[DFT-PBE] Mo6IrCu [P4/mmm]: lattice parameter along the a axis = 3.936 Å, c = 7.822 Å
[DFT-PBE] Ca3SiO [Imma]: lattice parameter along the a axis = 6.674 Å, b = 9.442 Å, c = 6.706 Å; vs experiment: a = 6.67, b = 9.43, c = 6.67 Å (powder X-ray diffraction, on the paper's own axes)
[DFT-PBE] hexagonal Ti3SeS2 [No. 187], Hf_Ti defect (next to 3 S and 3 Se), 1 in 12: lattice parameter along the a axis = 3.331 Å, c = 9.911 Å, ⟨dNN⟩ (dopant site, 6-fold coordination) = 2.593 Å, atomic volume change ΔΩ/Ω0 = 1.429 %
[DFT-PBEsol] hexagonal Pt2Mn3Mo3 [No. 187], Ga_Pt defect (site 1 of 2), 16.7% Ga: lattice parameter along the a axis = 5.434 Å, c = 4.220 Å, ⟨dNN⟩ (dopant site, 12-fold coordination) = 2.700 Å, atomic volume change ΔΩ/Ω0 = -0.212 %
[DFT-r2SCAN] hexagonal AuScSi [No. 187]: lattice parameter along the a axis = 4.223 Å, c = 6.880 Å, density ρ = 8.438 g/cc, mean distance to the closest neighbouring atom = 2.612 Å, minimum atomic pair distance r_min = 2.501 Å; vs experiment: a = 4.212, c = 6.803 Å (diffraction)
[DFT-PBE] trigonal Zn2Cd3MgS6 [No. 156]: lattice parameter along the a axis = 4.043 Å, c = 19.96 Å
[DFT-PBEsol] orthorhombic ordered Sn0.5Ge0.5 [No. 51], In_Sn defect, 12.5% In: lattice parameter along the a axis = 4.193 Å, b = 4.338 Å, c = 6.245 Å, ⟨dNN⟩ (dopant site, 4-fold coordination) = 2.678 Å, atomic volume change ΔΩ/Ω0 = -0.593 %
[DFT-PBEsol] trigonal ZnCd2MgS4 [No. 156], under +0.5% of biaxial strain in the (0001) plane: lattice parameter along the a axis = 4.019 Å, c = 13.11 Å
[rev-vdW-DF2] rhombohedral ordered GaTe0.5Se0.5 [No. 160], Bi_Te defect, under -1.2% of biaxial strain in the (0001) plane (on the ordered crystal's own axes), 14.3% Bi: lattice parameter along the a axis = 3.913 Å, c = 24.68 Å, ⟨dNN⟩ (dopant site, 3-fold coordination) = 2.697 Å, atomic volume change ΔΩ/Ω0 = -0.535 %
[DFT-r2SCAN] trigonal TiSiC2 [No. 156]: lattice parameter along the a axis = 3.201 Å, c = 10.56 Å
[DFT (LDA)] defect chalcopyrite Al2CdTe4, Ag_Cd defect, 1 in 5: lattice parameter along the a axis = 6.036 Å, c = 11.71 Å, ⟨dNN⟩ (dopant site, 4-fold coordination) = 2.710 Å, atomic volume change ΔΩ/Ω0 = -1.181 %
[PBE+D3(BJ)] Hf5Se6Te4 [P3m1], In substituting for Hf (site 5 of 5), 6.67% In: lattice parameter along the a axis = 3.785 Å, c = 31.70 Å, ⟨dNN⟩ (dopant site, 6-fold coordination) = 2.964 Å, atomic volume change ΔΩ/Ω0 = 1.159 %
[DFT-PBE] hexagonal Ga2MgP2 [No. 194], Y_Mg defect, 12.5% Y: lattice parameter along the a axis = 3.778 Å, c = 16.13 Å, ⟨dNN⟩ (dopant site, 6-fold coordination) = 2.816 Å, atomic volume change ΔΩ/Ω0 = 1.277 %
[DFT (LDA)] Zr2NbMoN4 [Pmm2]: lattice parameter along the a axis = 3.003 Å, b = 5.464 Å, c = 5.212 Å
[r2SCAN+D3(BJ)] trigonal WTaS3Te [No. 156]: lattice parameter along the a axis = 3.335 Å, c = 12.64 Å
[DFT-PBEsol] orthorhombic Sn2Ca2SrBa [No. 31]: lattice parameter along the a axis = 5.186 Å, b = 8.525 Å, c = 9.556 Å
[DFT-PBE] D022 zirconium trialuminide: lattice parameter along the a axis = 3.959 Å, c = 9.016 Å
[DFT-PBEsol] 2H-aluminium nitride, O_N defect, 4.17% O: lattice parameter along the a axis = 3.119 Å, c = 5.006 Å, ⟨dNN⟩ (dopant site, 4-fold coordination) = 1.956 Å, atomic volume change ΔΩ/Ω0 = 0.776 %
[DFT-PBEsol] Ru4GeSi3 [R3], Co substituting for Ru (next to 1 Ge, 6 Ru and 6 Si), 1 in 16: lattice parameter along the a axis = 6.634 Å, c = 8.230 Å, ⟨dNN⟩ (dopant site, 13-fold coordination) = 2.662 Å, atomic volume change ΔΩ/Ω0 = -0.839 %
[DFT-PBE] Mg2SnSiN4 [I-4], Cu substituting for Mg (site 2 of 2), 1 in 8: lattice parameter along the a axis = 4.738 Å, c = 8.840 Å, ⟨dNN⟩ (dopant site, 4-fold coordination) = 2.112 Å, atomic volume change ΔΩ/Ω0 = -0.572 %
[PBE+D3(BJ)] trigonal PtSnHfSe6 [No. 156], Ti_Sn defect, 1 in 4: lattice parameter along the a axis = 3.759 Å, c = 16.85 Å, ⟨dNN⟩ (dopant site, 6-fold coordination) = 2.581 Å, atomic volume change ΔΩ/Ω0 = -1.514 %
[PBE+D3(BJ)] monoclinic ordered Sb2Se1.5Te1.5 [No. 6], As_Te defect (site 1 of 3), 1 in 12: lattice parameter along the a axis = 7.191 Å, b = 4.117 Å, c = 9.935 Å, ⟨dNN⟩ (dopant site, 6-fold coordination) = 2.961 Å, atomic volume change ΔΩ/Ω0 = -1.842 %
[DFT-PBEsol] HgZnS2 [P3m1], Al substituting for Hg (site 3 of 3), 1 in 9: lattice parameter along the a axis = 3.923 Å, c = 19.80 Å, ⟨dNN⟩ (dopant site, 4-fold coordination) = 2.268 Å, atomic volume change ΔΩ/Ω0 = -1.041 %
[DFT-PBE] Li4CaCdGe2 [R-3m], In substituting for Ca, 1 in 4: lattice parameter along the a axis = 4.622 Å, c = 22.89 Å, ⟨dNN⟩ (dopant site, 14-fold coordination) = 3.015 Å, atomic volume change ΔΩ/Ω0 = -1.452 %
[DFT-r2SCAN] monoclinic NbTa3N4O4 [No. 8], Ti_Ta defect (site 1 of 3), 1 in 12: lattice parameter along the a axis = 12.99 Å, b = 3.855 Å, c = 6.737 Å, ⟨dNN⟩ (dopant site, 6-fold coordination) = 2.030 Å, atomic volume change ΔΩ/Ω0 = -0.454 %
[DFT-r2SCAN] orthorhombic ZrHfN [No. 31], Nb_Zr defect, 1 in 8: lattice parameter along the a axis = 3.250 Å, b = 5.481 Å, c = 5.236 Å, ⟨dNN⟩ (dopant site, 3-fold coordination) = 2.226 Å, atomic volume change ΔΩ/Ω0 = -1.177 %
[DFT-PBE] rhombohedral PtTe [No. 166]: lattice parameter along the a axis = 4.000 Å, c = 20.55 Å, density ρ = 11.29 g/cc, mean distance to the closest neighbouring atom = 2.620 Å, minimum atomic pair distance r_min = 2.620 Å; vs experiment: a = 3.963, c = 19.983 Å (ZrCl type, monoclinic structure described in idealised rhombohedral symmetry, hexagonal axes)
[DFT-PBEsol] PtS2 [Pnnm]: lattice parameter along the a axis = 5.253 Å, b = 5.443 Å, c = 3.676 Å, density ρ = 8.191 g/cc, mean distance to the closest neighbouring atom = 2.382 Å, minimum atomic pair distance r_min = 2.382 Å; vs experiment: PtS2 (hexagonal, P-3m1): density 7.66 g/cm³ (powder)
[PBE+D3(BJ)] orthorhombic MoWS3Te [No. 44]: lattice parameter along the a axis = 3.235 Å, b = 25.67 Å, c = 5.558 Å
[DFT-PBE] InAlPAs [Pmm2]: lattice parameter along the a axis = 4.108 Å, b = 4.137 Å, c = 5.846 Å
[DFT-r2SCAN] rhombohedral Zn2Cd2MgS5 [No. 160], Te_S defect (site 2 of 5), 1 in 20: lattice parameter along the a axis = 4.002 Å, c = 49.54 Å, ⟨dNN⟩ (dopant site, 4-fold coordination) = 2.636 Å, atomic volume change ΔΩ/Ω0 = 2.047 %
[DFT-PBEsol] rhombohedral ZrHfCN [No. 160], B_N defect (next to 6 Hf), 1 in 8: lattice parameter along the a axis = 3.258 Å, c = 31.85 Å, ⟨dNN⟩ (dopant site, 6-fold coordination) = 2.308 Å, atomic volume change ΔΩ/Ω0 = 1.135 %